Simulation summary

Formula & Space group & System & Method & Result & experimental value \\
\hline
RbK7ZnSn & P3m1 & - & PBEsol & Allen–Dynes logarithmic average frequency 6.0 meV; λ⟨ω²⟩ 10 meV² & - \\
molybdic anhydride & P21 & - & HSE06+D3 & V/N 13.6 Å3/atom & MoO3 (Pnma): volume = 12.69 Å³/atom (diffraction) \\
MoTeSe & P-6m2 & - & r²SCAN & computed Kane energy parameter of the lowest vertical band-to-band transition 0.04 eV & - \\
AcHO & F-43m & - & HSE06 & computed E_g 4.87 eV & - \\
RaHfS3 & I4/mcm & - & r²SCAN & electronic part of the relative permittivity (ε_el) 7.77 & - \\
rock-salt LuTe & Fm-3m & - & r²SCAN+rVV10 & minimum plasma frequency over polarization directions 6.21 eV; solar absorptance α_s (flat surface) 40 %; Q_LSP (−ε′/ε″) at 633 nm 0.72; reflectivity at 633 nm 52 %; visible light transmittance of a film 10 nm thick 63 %; ΔR between polarizations at 633 nm 0 points & - \\
LiSc4Se5 & R-3m & - & r²SCAN+rVV10, from the optical spectrum & intraband plasma frequency 3.65 eV & - \\
Y-caesium tin iodide & - & - & r²SCAN+rVV10 & magnetic moment 0.00 μB/atom & - \\
CuAu2TaSe4 & P-42m & - & PBE & V/N 27.0 Å3/atom & - \\
LiCu5P2 & Immm & - & phonons alone in r²SCAN, at 300 K & electron λ_mfp (300 K, r2SCAN) 10.8 nm & - \\
potassium sulfocyanide & Ima2 & - & r²SCAN & ρ_calc 1.84 g cm⁻³; ΔE vs. competing phases 55 meV/atom; E_coh 4.56 eV/atom & KSCN (Pbcm): density = 1.886 g/cm³ (printed as relative density) \\
HgCd2 & I4/mmm & wavelength: 886, thickness: 10 & r²SCAN & minimum plasma frequency over polarization directions 7.95 eV; ratio of the second-largest to the largest principal plasma energy 1; reflectivity at 886 nm 77 %; Q_LSP (−ε′/ε″) at 886 nm 0.62; CIELAB lightness 91; a* value 0.00 & - \\